Computed values

optPBE-vdW gives V$_{\mathrm{Co}}^{×}$ (next to 4 Co, 4 Ru and 4 W) in tetragonal Co$_3$Ru$_3$WTi (space group P4mm, #99) (32-atom supercell, elemental reference states) (remark: doubtful: it includes the strain energy of another functional's geometry) a defect formation energy of 2.00 eV.
DFT-r2SCAN predicts that Nb substituting for Cr in VMo2CrO6 (space group R3) (1 in 4) (remark: doubtful: it includes the strain energy of another functional's geometry) has a substitution energy of -0.86 eV.
BLYP gives a (11-20) thin film of In$_2$CuNi$_2$ (with a thickness of about 8 Å, orientation given in the ordered crystal's own axes) a workfunction of 3.84 eV.
DFT-HSE06 gives orthorhombic ordered BaIn$_{0.5}$Ga$_{1.5}$ (space group Fmmm, #69) a DOS near E$_F$ (about ±0.4 eV) of 0.467 states/eV per atom.
r²SCAN+SOC predicts that Zr$_{\mathrm{Y}}$ (next to 3 As, 2 Bi and 1 Se) in monoclinic BiY$_4$As$_2$Se (space group P2/m, #10) (1 out of 16) (remark: doubtful: it includes the strain energy of another functional's geometry) has a substitution energy of 1.50 eV.
MACE-MPA-0 (machine-learned potential) predicts that orthorhombic TaSc$_4$PN$_4$ (space group Immm, #71) has a volume of 12.4 Å3/atom.
rSCAN gives Ca3TeC3 (space group P-6m2) a strong optical absorption onset E$_{onset}$ at 10 μm⁻¹ of 2.218 eV, a reflectance at 589 nm of 28.66 %, an optical constant n at 589 nm of 3.298, a 589 nm extinction coefficient of 0.128, an optical constant n at 193 nm of 1.825 and a 193 nm extinction coefficient of 1.731.
DFT (LDA) gives Ba$_{\mathrm{La}}^{×}$ (site 1 of 2) in tetragonal La$_5$BaS$_8$ (space group I-4, #82) (28-atom supercell) a DOS near E$_F$ (about ±0.4 eV) of 0.548 states/eV per atom.
B1WC gives stannite HgCu$_2$SiTe$_4$ (space group I-42m, #121) a calculated largest energy gap near the Fermi level of 1.057 eV and a calculated ε(lowest unoccupied) − ε(highest occupied) of 1.057 eV.
DFT-r2SCAN gives the (1 1 0) facet of cubic Ra$_2$Si (space group Fm-3m, #225) (11.4-Å-thick slab) (remark: doubtful: the gap is so narrow that the bands may be crossed or inverted) a calculated smallest direct gap of 0.169 eV.
MVS gives Ge$_{\mathrm{Al}}$ in tetragonal Al$_2$Cu$_2$Ca (space group I4/mmm, #139) (1 out of 10) a DOS near E$_F$ (about ±0.4 eV) of 0.410 states/eV per atom.
DFT-PBEsol predicts that Ge$_{\mathrm{As}}$ (site 4 of 4) in tetragonal Ga$_6$InAs$_7$ (space group I-4m2, #119) (1 out of 35) has a calculated ε(lowest unoccupied) − ε(highest occupied) of 0.000 eV.
SevenNet-0 (machine-learned potential) predicts that trigonal Ni$_2$SrF$_6$ (space group P-31m, #162) has a volume of 14.3 Å3/atom.
DFT-PBEsol predicts that rhombohedral Sn$_2$ScLa$_3$Sr$_2$O$_{12}$ (space group R3, #146) has a formation enthalpy of -2.92 eV/atom.
DFT (LDA) gives Bi substituting for Sb in NaHgPbSb (space group F-43m) (1 in 8) (remark: doubtful: it includes the strain energy of another functional's geometry) a substitution energy of -0.07 eV.
DFT-PBEsol predicts that In substituting for Pd (6-fold site) in La6Pd13Zn4 (space group Im-3m) (1 in 26) has a substitution energy of 1.68 eV.
GW (G₀W₀@r²SCAN) gives the (1 0 0) facet of orthorhombic ordered Mg$_{0.5}$Zn$_{0.5}$O (space group Pmma, #51) (6.4-Å-thick slab) a calculated smallest direct gap of 5.005 eV. As measured, Mg0.5Zn0.5O (alloy, P63mc) has a band gap of 4.5 eV (film).
DFT-r2SCAN gives Hf$_{\mathrm{Ga}}^{×}$ in rhombohedral GaHf$_2$C (space group R3m, #160) (28-atom supercell) (remark: doubtful: the result may have an error that comes from the set-up or the analysis) a mean radial displacement of the defect's first coordination shell (positive outward) of -0.025 Å.
DSH gives V$_{\mathrm{Sr}}^{×}$ in monoclinic InSr$_2$SbO$_6$ (space group C2/m, #12) (30-atom supercell) a net magnetic moment of the simulation cell (spin only) of 2 μ_B.
r²SCAN+D3(BJ) predicts that the (0 1 0) facet of orthorhombic zinc diphosphide (space group Pna2$_1$, #33) (5.1-Å-thick slab) has a specific surface energy of 1.22 J/m².
DFT-HSE06 predicts that the (1 1 0) facet of tetragonal Mo$_8$Ta (space group I4/mmm, #139) (6.7-Å-thick slab) has a DOS near E$_F$ (about ±0.2 eV) of 0.736 states/eV per atom.
BLYP gives a (010) thin film of CdPt$_2$Ca$_2$ (approximately 9 Å thick, with Ni on the outermost Pt sites) a DOS near E$_F$ (about ±0.2 eV) of 0.447 states/eV per atom.
DFT-PBEsol gives O$_{\mathrm{i}}^{×}$ in tetragonal Co$_5$Se$_8$ (space group I-4m2, #119) (26-atom host supercell, Co-rich regime) a defect formation energy of -0.17 eV.
DFT-HSE06 predicts that the (11-20) facet of trigonal NaKPH (space group P3m1, #156) (9.9-Å-thick slab) has a calculated smallest direct gap of 1.658 eV.